Compound  Space group  System  Method  Remark  Electron affinity [eV]  experiment
(110)-oriented TiCoBi surface  F-43m, #216  4.2 Å film  LAK  -  3.81  -
(001)-oriented orthorhombic YCrO$_{3}$ surface  -  5.2 Å film  LDA  not the ground state  3.93  -
ZrSnS$_{4}$  P2/m, #10  two-dimensional (2D) nanosheet, 3 layers  revPBE  -  6.36  -
MgGeSi2O6  R3  sheet, 2 layers  MS2  doubtful  0.77  -
(010)-oriented Ge$_{2}$BiSbTe$_{5}$ surface  Cm, #8  12.3 Å film  HSE06@PBE  doubtful: differences from other cells or methods may come from unequal k-meshes, smearings or other settings  3.85  -
MnBi2Te4  R-3m  sheet, 1 layer  revTPSS  -  3.98  -
(010)-oriented Mg$_{5}$ZnO$_{6}$ surface  Cmmm, #65  12.7 Å film  HSE  -  1.54  -
ordered AlSe$_{0.5}$S$_{0.5}$  -  neutral aluminum on the selenium site in a sheet, 36-atom cell  HSE03  doubtful  4.68  -
Bi$_{2}$InSbTe$_{6}$  Cm, #8  two-dimensional (2D) nanosheet, 1 layer  LDA  doubtful  4.97  -
GeTe  -  (11-20) film, about 13 Å thick, with Sn for the outermost Ge  GGA-PBE  -  3.90  -
ordered MgI$_{0.75}$Br$_{1.25}$  -  two-dimensional (2D) nanosheet  LDA  -  2.70  -
(110)-oriented MgPb$_{4}$SnS$_{6}$ surface  P2/m, #10  7.2 Å film  GGA-PBEsol  -  3.74  -
(11-20)-oriented ordered AlP$_{0.5}$As$_{0.5}$ surface  R3m, #160  11.8 Å film  RPBE  -  4.31  -
Bi2O2Te  I4/mmm  (101) surface, 3.8 Å film  r²SCAN  -  3.59  -
Bi2Te3  R-3m  sheet, 2 layers  LDA  -  4.69  Bi2Te3 (R-3m): electron affinity 5.2 eV
WS$_{3}$  P4/ncc, #130  two-dimensional (2D) nanosheet, 3 layers  SCAN  -  4.86  -
Pd$_{3}$P$_{2}$S$_{8}$  P-3m1, #164  two-dimensional (2D) nanosheet, 1 layer  PBE+D3(BJ)  -  4.59  -
gamma-GaSe  -  two-dimensional (2D) nanosheet, 2 layers  r2SCAN+D3(BJ)  -  3.79  GaSe (phase not stated): electron affinity 3.35 eV
α-GeS  -  two-dimensional (2D) nanosheet, 1 layer  r²SCAN  -  3.27  GeS (Pnma): electron affinity 4.11 eV (photoemission ionisation energy minus band gap)
CaCuP  P63/mmc  (11-20) surface, 4.0 Å film  r²SCAN  -  2.68  -
ordered Mg$_{0.5}$Zn$_{0.5}$O  -  (110)-oriented slab, about 8 Å thick ({100} on the underlying cubic axes)  PBE+D3  -  3.34  -
(11-20)-oriented Sn$_{2}$SiGe$_{3}$ surface  P3m1, #156  8.4 Å film, hydrogen-capped  GGA-PBE  -  3.58  -
rock-salt RbH  Fm-3m  (110) surface, 8.4 Å film  GGA-PBEsol  -  0.87  -
(100)-oriented SnSi$_{2}$Ge$_{3}$ surface  I-4m2, #119  6.1 Å film, hydrogen-capped  HSE  -  3.14  -
SnPtS$_{2}$Se$_{2}$  P2/m, #10  two-dimensional (2D) nanosheet, 3 layers  r2SCAN+rVV10  -  4.88  -
(10-10)-oriented wurtzite CdTe surface  P6$_{3}$mc, #186  16.2 Å film  PBEsol+D3(BJ)  -  4.34  CdTe (zinc blende, F-43m): electron affinity 4.28 eV (300 K)
(11-20)-oriented ordered GaP$_{0.5}$Sb$_{0.5}$ surface  P3m1, #156  8.3 Å film  GGA-PBE  -  3.87  -
(111)-oriented antifluorite Mg$_{2}$Sn surface  Fm-3m, #225  3.9 Å film  PBEsol+D3(BJ)  -  3.33  -
quartz (SiO$_{2}$)  P3$_{1}$21, #152  (0001) facet, 5.5 Å film  HSE06+D3(BJ)  -  4.22  SiO2 (phase not stated): electron affinity 0.9 eV
ThSiO$_{4}$  -  (110)-oriented slab, about 13 Å thick  HSE  -  2.22  -
(11-20)-oriented HgZnSeTe surface  P3m1, #156  6.5 Å film  GGA-PBEsol  -  4.12  -
MgCO3  Pnma  (110) surface, 9.4 Å film  LDA  -  3.05  -